Calculated properties

B3 zinc oxide, under biaxial strain of +3% in the (111) plane by Tersoff (force field) => mean atomic volume 12.2 Å³/atom; vs lab value: unstrained ZnO (P63mc): volume = 11.90 Å³/atom (298 K, diffraction)
disilicon dinitride oxide (Si2N2O) (Cmc21), under uniaxial strain of +2% in the [010] direction by DFT-PBE => calculated direct band gap 4.995 eV
C15 LaAl2 by DFT-PBEsol => N(E) within ~0.2 eV of E_F 0.626 states/eV per atom
AlB2-type hafnium diboride (P6/mmm) by DFT-PBEsol => lattice parameter a 3.127 Å, c-axis lattice parameter 3.448 Å, mass per unit volume 11.38 g cm⁻³, mean NN distance 2.036 Å, minimum first-shell distance around B 1.805 Å, largest B–ligand distance in the first coordination shell 1.805 Å; vs lab value: a = 3.141, c = 3.47 Å (ZrB2 type, hexagonal, X-ray diffraction), density = 11.2 g/cm³ (AlB2 type, X-ray density)
ScGa2N3 (I-4m2) by DFT-PBEsol => electron effective mass 0.25 m0
fluorite-type SrCl2 (Fm-3m) by DFT-PBE => directional harmonic mean hole mass ⟨1/m_h*⟩⁻¹ 1.117 m0
Al2SrGe2 (P-3m1) by DFT-PBEsol => formation energy from the elements -0.42 eV/atom
RbK3F4 (Pm-3m) by DFT-PBEsol (remark: doubtful) => directional harmonic mean hole mass ⟨1/m_h*⟩⁻¹ 2.164 m0